DFT results

According to HSE06 hybrid DFT, AlB3P2Sb2 [Cmm2] (6 GPa) (remark: doubtful) has a calculated min. direct gap of 0.348 eV. According to HSE06 hybrid DFT, defect stannite ZnGa2Se4 [I-42m] (on the lattice of ZnAl2Se4) has a calculated min. direct gap of 2.129 eV. Experiment gives unstrained ZnGa2Se4 (defective stannite, I-42m) a band gap of 2.44 eV (single crystal, 0 K, temperature-dependent optical absorption).